DFT results

formula & space group & system & theory & volume [Å³ per atom] & lab value \\
\hline
hexagonal magnesium boron nitride & - & +1% biaxial strain in the (11-20) plane & r2SCAN & 12 & unstrained Mg3BN3 (P63/mmc): volume = 12.46 Å³/atom (diffraction) \\
NbTiN & P4/nmm & - & AM05 & 13 & - \\
SnGeO$_4$ & Pmmm & +3% uniaxial strain along [100] & HSE06 & 11 & - \\
GaSi$_3$C$_3$N & Pm & - & BEEF-vdW & 11 & - \\
HfNi$_2$Ga & Immm & - & SevenNet-l3i5 (machine-learned potential) & 14 & HfNi2Ga (Fm-3m): volume = 13.81 Å³/atom (diffraction) \\
Mg$_3$Zn$_2$S$_2$SeTe$_2$ & Cm & - & PET-OMat-S (machine-learned potential) & 26 & - \\
NiAs-type magnesium selenide & - & +1% biaxial strain in the (0001) plane & PBEsol & 21 & - \\
ZrNi$_2$Si$_2$ & I4/mmm & +1.2% biaxial strain in the (001) plane & PBEsol & 14 & unstrained ZrNi2Si2 (I4/mmm): volume = 13.61 Å³/atom (diffraction) \\